Formula & Symmetry & System & Functional & Atomic volume [Å3/atom] & experiment \\
\hline
Ba$_{2}$ZrPtO$_{6}$ (barium zirconium platinum oxide) & No. 225 & - & PBEsol & 13.6 & - \\
AgGeSb & No. 186 & - & r2SCAN & 23.5 & - \\
GaAl3N3As & Cm & at 6 GPa & LDA & 12.5 & - \\
α-MoO$_{3}$ & No. 62 & - & PBEsol & 13.0 & volume 12.69 Å³/atom (diffraction) \\
K2CdBr2Cl2 & C2/m & - & HSE06 & 31.4 & - \\
CaMgS$_{2}$ (calcium magnesium sulfide) & No. 123 & +1.2% biaxial strain in the (001) plane & r2SCAN & 21.0 & - \\
YScO$_{4}$ (yttrium scandium oxide) & No. 8 & at 6 GPa & HSE06 & 11.3 & - \\
ordered GaP$_{0.8}$As$_{0.2}$ & No. 160 & - & HISS & 20.5 & - \\
InGa$_{4}$Al$_{3}$N$_{8}$ (indium gallium aluminum nitride) & No. 160 & - & r2SCAN & 11.5 & - \\
Al$_{3}$N$_{2}$P & No. 156 & - & vdW-DF3-opt2 & 13.4 & - \\
Li2TeBr6 & P-31m & - & optB88-vdW & 27.7 & - \\
Ga$_{5}$AlAs$_{4}$Bi$_{2}$ & No. 156 & - & PBEsol & 25.5 & - \\
TaVGe (tantalum vanadium germanide) & No. 129 & - & r2SCAN+SOC & 15.2 & - \\
RbSrSbCl$_{6}$ & No. 149 & - & HSE06 & 36.6 & - \\
Mo-Pd-Zn compound MoPdZn$_{2}$ & No. 123 & - & rVV10 & 15.0 & - \\
B$_{2}$NP & No. 156 & at 8 GPa & PBEsol & 8.4 & - \\